DFT results

Task: estimate the DFT-LDA result for 10H-zinc(II) sulfide (P63mc) (ε_[0001] = +4.5%, uniaxial).
Answer: average volume per atom 19.5 Å^3/atom
In experiments on unstrained ZnS (10-layer polytype, P63mc), the volume is 19.76 Å³/atom (diffraction).

Q: What does GGA-PBE give for TiTaNbCo9 (P4mm) (+2.4% (001) biaxial strain)?
A: The density of states within about 0.4 eV of the Fermi energy is 1.166 states/eV per atom.

Q: What does PET-OMAD-S (machine-learned potential) give for TiNbRu2 (Fm-3m)?
A: The polycrystalline P-wave velocity is 5.773 km s⁻¹, the aggregate shear-wave velocity VS is 2.726 km s⁻¹ and the θD from the mean sound velocity is 371.6 K.

Q: What does MACE-MPA-0 (machine-learned potential) give for HgGeSb2 (R3m) (ε_[0001] = +0.8%, uniaxial)?
A: The average volume per atom is 33.5 Å^3/atom.

Task: estimate the r²SCAN result for TiMoCSi (R3m) (+1.2% shear deformation between [11-20] and [1-100]).
Answer: calculated E_gap 0.00 eV

Q: What does GGA-PBEsol give for L10 TiGa (ε_[001] = -2.4%, uniaxial) (remark: without LO-TO splitting)?
A: The top zone-centre optical mode is 281 cm-1.

Task: estimate the rVV10 result for carbon (C) (R-3m) (ε_[11-20] = +1%, uniaxial).
Answer: lattice parameter c 20.66 Å, volumetric mass density 2.175 g/cc, average nearest-neighbour interatomic distance 1.426 Å, min. C–1NN distance 1.426 Å, longest C–neighbour distance in the first coordination sphere 1.435 Å and mean strain normal to the load axis 0.002 %
As measured, unstrained C (graphite, P63/mmc) has a density of 2.2 g/cm³ (single crystal).

Q: What does GFN1-xTB (tight binding) give for SnCSi6 (P-42m) (remark: without LO-TO splitting)?
A: The top zone-centre optical mode is 474 cm-1.

Task: estimate the DFT-LDA result for BAlSb2 (R3m).
Answer: Hill-averaged shear modulus GH 44.92 GPa, Hill-averaged Young's modulus 111.2 GPa, single-crystal elastic constant C11 126.1 GPa, single-crystal elastic constant C12 34.45 GPa, single-crystal elastic constant C13 36.96 GPa and single-crystal elastic constant C33 172.8 GPa

Task: estimate the GGA-PBE result for In7P6As (Imm2) (ε = -1.5% along [001], all other strain components zero).
Answer: average nearest-neighbour interatomic distance 2.571 Å, min. P–1NN distance 2.562 Å and longest P–neighbour distance in the first coordination sphere 2.574 Å

Q: What does GGA-PBEsol give for α-trigermanium tetranitride (under 4 GPa)?
A: The lowest zone-centre optic mode frequency (negative when imaginary) is 108.7 cm-1.

Q: What does r²SCAN give for Cu3NbSe2S2 (Cmm2) (-1% (001) biaxial strain)?
A: The a is 7.685 Å, the b-axis length is 7.929 Å, the lattice parameter c is 5.589 Å, the volumetric mass density is 4.930 g/cc, the average nearest-neighbour interatomic distance is 2.349 Å and the min. Se–1NN distance is 2.439 Å.

Q: What does r2SCAN+rVV10 give for lead(II) tellurite (PbTeO3) (P21/m)?
A: The electron band mass is 1.77 mₑ.

Q: What does DFT-LDA give for SnPtS4 (P3m1) (-0.8% (0001) biaxial strain)?
A: The strain-induced change in total energy is 1.586 meV per atom and the average in-plane stress (σxx + σyy)/2 (tensile > 0) is -1.563 GPa.

Task: estimate the r2SCAN+rVV10 result for WRu3O8 (P2/m) (+3% (001) biaxial strain) (remark: doubtful: the average over energy may be far from the value at the Fermi level itself, and can even change the other way).
Answer: density of states within about 0.4 eV of the Fermi energy 0.549 states/eV per atom

Q: What does r2SCAN+rVV10 give for Ba3PbO (Pm-3m) (keeping the Sr3PbO lattice)?
A: The calculated E_gap is 0.00 eV.

Task: estimate the GGA-PBE result for MnCo2Ge (Fm-3m).
Answer: calculated E_gap 0.00 eV
Experimentally, it has a band gap of 0 eV (L21 Heusler, metallic, no gap).

Q: What does PBE+D3(BJ) give for Hf3S2Se3Te (P3m1) (+2.4% (0001) biaxial strain)?
A: The calculated E_gap is 0.00 eV.

Q: What does GGA-PBEsol give for VAsH (Cmmm) (remark: not the ground state; doubtful: differences from other cells or methods may come from unequal k-meshes, smearings or other settings)?
A: The largest local spin magnetic moment μ_spin is 0.798 μB.

Q: What does TPSS give for Ti3V2N5 (R-3m) (remark: doubtful)?
A: The density of states within about 0.2 eV of the Fermi energy is 0.503 states/eV per atom.

Q: What does GGA-PBE give for L12 LaPd3 (Pm-3m)?
A: The average nearest-neighbour interatomic distance is 2.991 Å, the a is 4.230 Å and the ⟨dNN⟩ (Pd site, 12-fold coordination) is 2.991 Å.
Experimentally, LaPd3 (Pm-3m) has a = 4.228 Å (diffraction).

Task: estimate the GGA-PBEsol result for TaSbO5 (Pm).
Answer: calculated E_gap 0.97 eV

Task: estimate the HSE06@PBE result for CsAgO (I4/mmm) (under 2 GPa).
Answer: calculated E_gap 2.83 eV

Task: estimate the revPBE result for HfTiN2 (P-6m2) (on the lattice of HfZrN2) (remark: doubtful).
Answer: average Fermi velocity 3.493 10⁵ m/s